Computed values

HfTe2 [P-3m1], +2% biaxial strain in the (0001) plane; PBE+D3(BJ); a: 3.966 Å; c: 6.508 Å; density: 8.123 g/cm³; avg. NN distance rNN: 2.886 Å; shortest center-to-vertex distance in the Te coordination polyhedron: 2.886 Å; longest Te bond length in the first coordination shell: 2.886 Å; vs experiment: unstrained HfTe2 (1T, P-3m1): a = 3.95, c = 6.69 Å
TaSe2 [P63/mmc], -0.75% biaxial strain in the (0001) plane; PBE+D3(BJ); a: 3.400 Å; c: 12.72 Å; density: 8.837 g/cm³; avg. NN distance rNN: 2.589 Å; shortest center-to-vertex distance in the Se coordination polyhedron: 2.589 Å; longest Se bond length in the first coordination shell: 2.589 Å; vs experiment: unstrained TaSe2 (2H, P63/mmc): density = 8.66 g/cm³; unstrained TaSe2 (P63/mmc): a = 3.436 Å (powder XRD)
PbTiCSn [Pmm2], at 3 GPa; PBE+D3(BJ); a: 3.426 Å; lattice constant b: 3.471 Å; c: 7.015 Å; density: 7.680 g/cm³; avg. NN distance rNN: 2.247 Å; shortest center-to-vertex distance in the Sn coordination polyhedron: 2.131 Å
GaBNP [P3m1], at 4 GPa; r²SCAN+rVV10; a: 2.556 Å; c: 8.691 Å; density: 4.237 g/cm³; avg. NN distance rNN: 2.016 Å; shortest center-to-vertex distance in the Ga coordination polyhedron: 2.556 Å; longest Ga bond length in the first coordination shell: 2.734 Å
Mn3Co3GaGe [P4mm], -2% uniaxial strain along [001]; PBEsol; a: 3.844 Å; c: 6.158 Å; density: 8.833 g/cm³; avg. NN distance rNN: 2.425 Å; shortest center-to-vertex distance in the Co coordination polyhedron: 2.415 Å; longest Co bond length in the first coordination shell: 2.721 Å
Ba2Fe3O5 [P2/m]; PBE+U; a: 4.136 Å; lattice constant b: 3.856 Å; c: 10.36 Å; cell angle beta (conventional cell): 101.5 deg
ZrMo3Fe3Si6 [Cmm2], at 10 GPa; PBE (remark: not the ground state); a: 5.021 Å; lattice constant b: 8.867 Å; c: 8.007 Å; density: 6.663 g/cm³; avg. NN distance rNN: 2.470 Å; shortest center-to-vertex distance in the Fe coordination polyhedron: 2.422 Å
Sr2CuO2I2 [I4/mmm]; PBE+D3(BJ); a: 4.034 Å; c: 19.55 Å; density: 5.474 g/cm³; avg. NN distance rNN: 2.563 Å; shortest center-to-vertex distance in the I coordination polyhedron: 3.331 Å; longest I bond length in the first coordination shell: 3.383 Å; vs experiment: a = 4.03 Å (K2NiF4 type)
CdZnW2O8 [P2]; PBEsol; a: 4.834 Å; lattice constant b: 5.837 Å; c: 4.992 Å; density: 7.939 g/cm³; avg. NN distance rNN: 1.892 Å; cell angle beta (conventional cell): 91.01 deg
CsTlPb2F6 [R3], -1% biaxial strain in the (0001) plane; PBE; a: 6.829 Å; c: 16.66 Å; density: 6.411 g/cm³; avg. NN distance rNN: 2.517 Å; shortest center-to-vertex distance in the Cs coordination polyhedron: 3.027 Å; longest Cs bond length in the first coordination shell: 3.211 Å
Ir5NiIn2C2 [P4/mbm]; PBE; a: 9.807 Å; c: 2.819 Å
V5B2As [I4/mcm]; PBE; a: 5.803 Å; c: 10.84 Å